DFT results

Measurements on InS (orthorhombic, Pnnm) find a density of 5.2 g/cm³ (298 K).
Task: estimate the PBE+D3(BJ) result for InS (space group P6₃/mmc) (starting from the NiAs-type structure).
Answer: density 5.494 g/cm³, mean distance to the nearest neighbour 2.820 Å, lattice constant a 3.819 Å, lattice constant c 7.030 Å and shortest distance from In to another atom 2.820 Å

Q: What does PBEsol give for CsCl-type TiZn (under biaxial strain of -0.8% in the (001) plane)?
A: The density is 6.347 g/cm³, the mean distance to the nearest neighbour is 2.680 Å, the shortest distance from Zn to its first shell of neighbours is 2.680 Å and the longest distance from Zn to its first shell of neighbours is 2.680 Å.

Task: estimate the r²SCAN result for Zr2CN (space group R-3m).
Answer: density 6.874 g/cm³ and mean distance to the nearest neighbour 2.322 Å

Q: What does r²SCAN give for Hg2SSe (space group Cm)?
A: The density is 7.618 g/cm³, the mean distance to the nearest neighbour is 2.603 Å, the lattice constant a is 15.85 Å, the lattice constant b is 4.288 Å, the lattice constant c is 10.22 Å and the β of the conventional cell is 105.5 °.

Q: What does PBE give for ordered Mg₀.₂₅Zn₀.₇₅S (space group Pm3̄m)?
A: The density is 4.269 g/cm³, the mean distance to the nearest neighbour is 2.569 Å, the lattice constant a is 5.138 Å and the mean distance from the S site to its 6 nearest neighbours is 2.569 Å.

Task: estimate the r²SCAN result for ordered Hf₀.₅Zr₀.₅NbO₄ (space group Amm2).
Answer: density 7.453 g/cm³, mean distance to the nearest neighbour 2.045 Å, lattice constant a 3.565 Å, lattice constant b 7.129 Å, lattice constant c 10.23 Å and mean distance from the Nb site to its 4 nearest neighbours 2.036 Å

Task: estimate the PBEsol result for Au₄Ag₅Sn₃ (space group P3m1).
Answer: density 12.57 g/cm³, mean distance to the nearest neighbour 2.853 Å, lattice constant a 4.713 Å, lattice constant c 11.55 Å and mean distance from the Ag site to its 14 nearest neighbours 3.076 Å

Task: estimate the r²SCAN result for ordered HgSe₀.₇₅Te₀.₂₅ (space group P3m1).
Answer: density 7.802 g/cm³, mean distance to the nearest neighbour 2.698 Å, lattice constant a 4.441 Å, lattice constant c 14.54 Å and mean distance from the Hg site to its 4 nearest neighbours 2.723 Å

Q: What does PBE give for ordered AlAs₀.₄Sb₀.₆ (space group R3m)?
A: The density is 3.923 g/cm³, the mean distance to the nearest neighbour is 2.577 Å, the lattice constant a is 4.268 Å, the lattice constant c is 52.31 Å and the mean distance from the Al site to its 4 nearest neighbours is 2.616 Å.

Q: What does PBEsol give for YPt₂InBi (space group P4/nmm)?
A: The density is 11.65 g/cm³, the mean distance to the nearest neighbour is 2.760 Å, the lattice constant a is 4.513 Å, the lattice constant c is 11.23 Å and the mean distance from the Bi site to its 4 nearest neighbours is 2.810 Å.

Experimentally, IrSi (Pnma) has a density of 13.1 g/cm³ and a = 5.546 Å (powder, on the paper's own axes).
Q: What does PBEsol give for MnP-type IrSi (space group Pnma)?
A: The density is 13.09 g/cm³, the mean distance to the nearest neighbour is 2.409 Å, the lattice constant a is 5.539 Å, the lattice constant b is 3.211 Å, the lattice constant c is 6.286 Å and the mean distance from the Ir site to its 10 nearest neighbours is 2.649 Å.

Task: estimate the PBEsol result for ErZrC₂ (space group R3̄m).
Answer: density 8.593 g/cm³, mean distance to the nearest neighbour 2.367 Å, lattice constant a 3.363 Å, lattice constant c 16.73 Å and mean distance from the Zr site to its 6 nearest neighbours 2.344 Å

Task: estimate the PBEsol result for ordered Ga₀.₄Al₀.₆Sb (space group C2).
Answer: density 4.760 g/cm³, mean distance to the nearest neighbour 2.653 Å, lattice constant a 13.73 Å, lattice constant b 6.139 Å, lattice constant c 9.707 Å and β of the conventional cell 135.0 °

Task: estimate the LDA result for Sc₃GaO₆ (space group R32) (R32 site ordering, fraction of unlike pairs = 50%).
Answer: density 4.608 g/cm³, mean distance to the nearest neighbour 2.007 Å, lattice constant a 5.198 Å and lattice constant c 27.78 Å

In experiments on unstrained InN (wurtzite, P63mc), the density is 6.91 g/cm³ (X-ray).
Task: estimate the PBEsol result for B1 InN (under biaxial strain of -0.75% in the (001) plane).
Answer: density 8.581 g/cm³, mean distance to the nearest neighbour 2.308 Å, shortest distance from In to its first shell of neighbours 2.308 Å, longest distance from In to its first shell of neighbours 2.341 Å and strain normal to the (001) plane 0.669 %

Task: estimate the PBEsol result for PtPdGeSi (space group Pm).
Answer: density 10.84 g/cm³, mean distance to the nearest neighbour 2.460 Å, lattice constant a 5.678 Å, lattice constant b 3.571 Å, lattice constant c 6.077 Å and β of the conventional cell 90.01 °